Crystal  Space group  System  Functional  Remark  Highest Γ-point phonon frequency [cm⁻¹]  observed
Cs₂Ba₂AsSb  P4mm  at 1 GPa  DFT (PBEsol)  without LO-TO splitting  126  -
RuRhCdSn intermetallic  F4̄3m  on the lattice of RuRhZnSn  hybrid DFT (HSE06)  without LO-TO splitting  237  -
HfPtS₂Se₂  P3m1  -  r2SCAN+D3(BJ)  without LO-TO splitting  326  -
B2 NiAl  Pm-3m  -  HSE03  without LO-TO splitting  291  -
Hf2Ti2O  P4/mmm  +2% uniaxial strain along [110], other dimensions held  PET-OMAD-S (machine-learned potential)  without LO-TO splitting  470  -
SnS₂ (tin sulfide)  Pbca  -  PET-MAD-S 1.6 (machine-learned potential)  without LO-TO splitting  359  SnS2 (P-3m1): highest zone-centre phonon = 339 cm⁻¹ (single crystal, room-temperature far-infrared reflectivity)
NaAlSbH  P63mc  -  DFT (PBEsol)  without LO-TO splitting  1608  -
Ge₂STe  R3m  at 6 GPa  r2SCAN+rVV10  without LO-TO splitting  229  -
Ta2ZnAl  Amm2  +1% biaxial strain in the (001) plane  DFT (r2SCAN)  without LO-TO splitting  378  -
BaAg₂Sb₄ (barium silver antimonide)  Fddd  -  DFT (r2SCAN)  doubtful: it relaxed to a cell whose proportions differ from the given one's by over 8%; without LO-TO splitting  191  -
CaYCu₄ intermetallic  F4̄3m  -  DFT (r2SCAN)  without LO-TO splitting  215  -
Nb8Sn  Fmmm  -  DFT (PBEsol)  without LO-TO splitting  215  -
B3GaAs4  P3m1  -  SevenNet-0 (machine-learned potential)  without LO-TO splitting  617  -
hexagonal GaTe  -  -  r2SCAN+D3(BJ)  without LO-TO splitting  288  GaTe (P63/mmc): highest zone-centre phonon = 287.1 cm⁻¹ (film, micro-Raman)
Cr3Si-type Nb₃Rh  -  -  DFT (r2SCAN)  without LO-TO splitting  304  -
AuCu₂AsTe₄  I4̄2m  -  PET-OMat-S (machine-learned potential)  without LO-TO splitting  178  -
MgYPd₂ intermetallic  P4/mmm  -  hybrid DFT (HSE06)  without LO-TO splitting  272  -
BaPtAl₃ intermetallic  I4mm  -  MACE-MPA-0 (machine-learned potential)  without LO-TO splitting  245  -
TiNbVW intermetallic  F4̄3m  -0.75% biaxial strain in the (001) plane  vdW-DF3-opt2  without LO-TO splitting  242  -
NaCuC₂ (sodium copper carbide)  P4/mmm  -  vdW-DF3-opt2  without LO-TO splitting  1976  -
Cs₂Au₂HfSe₃S  P1  -  DFT (r2SCAN)  without LO-TO splitting  342  -
HgGa₄Bi₄Te (mercury gallium bismuth telluride)  R3m  on the lattice of HgGa4Sb4Te  DFT (r2SCAN)  without LO-TO splitting  221  -
WAlO₄ (tungsten aluminum oxide)  Cmmm  -3% uniaxial strain along [001]  hybrid DFT (HSE06)  without LO-TO splitting  912  -
Mo₆B₃C  Amm2  -  MACE-MPA-0 (machine-learned potential)  without LO-TO splitting  560  -
Ga₇AsSb₆  R3m  -  PET-MAD-S 1.6 (machine-learned potential)  without LO-TO splitting  255  -
RuGe₂ (ruthenium germanide)  C2/m  -  DFT (r2SCAN)  without LO-TO splitting  331  -
ZnCd₃SSe₂Te  Cm  +1% uniaxial strain along [010]  DFT (PBEsol)  without LO-TO splitting  266  -
SnSb₂Te₄  R3̄m  -2.4% biaxial strain in the (0001) plane  BEEF-vdW  without LO-TO splitting  165  unstrained SnSb2Te4 (rhombohedral septuple-layer, R-3m): highest zone-centre phonon = 162.4 cm⁻¹ (single crystal, 300 K, Raman)
CoIn2  P4/mmm  -  SevenNet-0 (machine-learned potential)  without LO-TO splitting  206  -
HfFeNiSi₂ (hafnium iron nickel silicide)  I4̄m2  -2.4% uniaxial strain along [001]  AM05  without LO-TO splitting  562  -
MgScTa intermetallic  P3m1  -  DFT (r2SCAN)  without LO-TO splitting  265  -
hexagonal InGaO₃  P6₃/mmc  +2.25% shear strain between [0001] and [11-20]  DFT (r2SCAN)  without LO-TO splitting  674  -